DFT-PBEsol run on W2MnB2 [P4/mbm], neutral O interstitial, 30-atom cell, from the pure elements (remark: not the ground state; doubtful: the cells may be in different spin or electronic states, so their differences needn't come from the stated change) finished: formation energy = 0.39 eV
BEEF-vdW run on SnYMg2N [#123] finished: density of states within about 0.4 eV of the Fermi level = 0.102 states/eV per atom
DFT-r2SCAN run on Pb3S2Te [C2/c], (010) surface, 19.5 Å film finished: calculated band gap = 0.59 eV
HISS run on Mo8TaTi3 [#71], Cr-for-Mo substitution (next to 9 Mo, 2 Ta and 3 Ti), 1/24 substitution finished: density of states within about 0.4 eV of the Fermi level = 0.568 states/eV per atom
DFT-PBEsol run on Sn6SiO8 [#119], W-for-Sn substitution, 1/12 substitution finished: substitution energy = 3.85 eV
DFT-HSE06 run on Ge2Si [#4], neutral interstitial Li, 24-atom supercell finished: calculated widest gap near the Fermi level = 0.258 eV, calculated gap between filled and empty levels = 0.000 eV
r2SCAN+rVV10 run on Ba3NiN2O [P4/mmm], neutral O vacancy, 28-atom cell (remark: doubtful: the moment doesn't fit the electron count, so bands are partly filled on this k-mesh) finished: net spin moment of the cell = 6.218 μB, largest spin moment on one atom = 0.996 μB
DFT-PBEsol run on LaVO4 [P21/c], Sn substituting for V, 1 in 4 (remark: doubtful) finished: calculated widest gap near the Fermi level = 2.813 eV; vs measured: undoped LaVO4 (monoclinic monazite, P21/c): band gap 3.4 eV (powder, 300 K, diffuse reflectance)
optB88-vdW run on Rb2AgNiF6 [Fm-3m] finished: density of states within about 0.2 eV of the Fermi level = 0.165 states/eV per atom, spin polarisation near the Fermi level = 99.62 %, largest spin moment on one atom = 1.030 μB
HISS run on Ca2SnTe3 [P-3m1], (10-10) surface, 11.6 Å film finished: calculated smallest direct gap = 1.390 eV
optPBE-vdW run on LiNbO3-type zinc metatitanate finished: volume = 10.7 Å³/atom
DFT-PBEsol run on BaCa2LaAg4 [R-3m], neutral La-on-Ag antisite (next to 6 Ag, 3 Ba, 4 Ca and 1 La), 32-atom cell, from the pure elements finished: formation energy = 1.59 eV